We ran rev-vdW-DF2 on hexagonal TaWS₄ (tantalum tungsten sulfide) [P6̄m2] and found that its volume is 18.6 A^3/atom.
We ran rev-vdW-DF2 on trigonal Ge₂SbGaTe₅ [P3m1] (biaxially strained by -0.8% in the (0001) plane) and found that its a-axis lattice constant is 4.161 Å, its lattice parameter c is 16.92 Å, its ρ is 6.380 g cm⁻³, its average nearest-neighbor distance is 2.920 Å, its minimum first-shell distance around Sb is 2.996 Å and its maximum distance from Sb to its first-shell neighbors is 3.178 Å.
We ran optB88-vdW on body-centered cubic niobium metal (+2% biaxial strain parallel to (001), zero out-of-plane strain) (remark: doubtful) and found that its energy difference ΔE with respect to the unstrained lattice is 16.36 meV per atom.
When rhombohedral ordered In₀.₅Ga₀.₅P₀.₅As₀.₅ [R3m] (biaxially strained by -2% in the (0001) plane) is calculated with GGA-PBE, the relative change in the (0001) interplanar spacing is 1.000 %.
When orthorhombic intermetallic Mn₃FePd₃Ni [Imm2] (under uniaxial strain of -3% in the [100] direction) is calculated with GGA-PBEsol (remark: not the ground state), the calculated VBM–CBM gap is 0.00 eV.
We ran GGA-PBEsol on monoclinic ordered YIn₀.₅Al₀.₅N₂ [P2/m] and found that its bulk modulus is 184 GPa.
When Ga3AlSbAs3 [Pm] is calculated with GGA-PBEsol, the E_f is -0.27 eV atom⁻¹.
We ran optB88-vdW on TaAsCl [R3m] (at 1 GPa) and found that its average DOS within approximately ±0.2 eV of the Fermi level is 0.453 states/eV per atom.
We ran GGA-PBEsol on tetragonal magnesia [P4₂/mnm] (in the ZnO lattice) and found that its lowest optical-branch frequency at the BZ center (negative for an imaginary mode) is 102.0 cm-1.
When SiGe [Cm] is calculated with Tersoff (force field), the volume is 21.3 A^3/atom.
When hexagonal ordered Sc₀.₅Al₀.₅N [P6̄m2] is calculated with SevenNet-l3i5+D3(BJ) (machine-learned potential), the E_f is -1.51 eV atom⁻¹.
We ran r2SCAN+rVV10 on 1T-titanium diselenide and found that its volume is 22.1 A^3/atom. Measurements on it find a volume of 21.60 Å³/atom (diffraction).
When 2H-cuprous aluminate [P6₃/mmc] is calculated with HSE, the calculated VBM–CBM gap is 3.55 eV.
We ran GW (G0W0@LDA) on rock-salt potassium fluoride and found that its calculated smallest direct gap is 10.18 eV. When it is measured, the band gap is 10.8 eV (rock salt, mostly low-temperature values).
When tetragonal Ir₂NiSi₆ (iridium nickel silicide) [I4/mmm] is calculated with PET-OMat-S (machine-learned potential) (remark: without LO-TO splitting), the highest Γ-point phonon frequency is 378 cm-1.
We ran WC on monoclinic TiTaMoSi₆ (titanium tantalum molybdenum silicide) [P2] and found that its E_f is -0.59 eV atom⁻¹.